Computed values

Q: What does r2SCAN+rVV10 give for PrPd₂Hg₆Bi intermetallic [I4/mmm, #139] (remark: 4f moments left out)?
A: The magnetic moment per atom is 0.00 μB per atom.

Task: estimate the r²SCAN result for Cs₂S₂ (dicesium disulfide) [Immm, #71].
Answer: average volume per atom 43.1 Å³ per atom
As measured, it has a volume of 43.97 Å³/atom (diffraction).

Task: estimate the r2SCAN+rVV10 result for the cesium silver palladium iodide Cs₂AgPdI₅ [Pmm2, #25].
Answer: ΔE_f -0.94 eV/atom

Q: What does DD-r2SCANH with spin-orbit coupling give for AgC₂O₂ [C2/m, #12]?
A: The smallest vertical gap relative to the band gap E_g, both from DD-r2SCANH is 0.28 eV.

Q: What does r²SCAN give for the lithium beryllium oxide Li₂Be₂O₃ [C2/m, #12]?
A: The average volume per atom is 7.6 Å³ per atom.

Task: estimate the optB86b-vdW result for SiBr₂ (silicon(II) bromide) [Pnma, #62].
Answer: calculated band-gap energy 1.78 eV

Q: What does PBEsol, for one domain at 0 K give for Na₃SBr [R3c, #161]?
A: The magnitude of the longitudinal piezoelectric coefficient d_33 along c is 12.8 pC/N.

Task: estimate the r²SCAN result for the lithium holmium nickel boride LiHo₂Ni₂B₆ [Cmmm, #65].
Answer: ΔE_f -0.56 eV/atom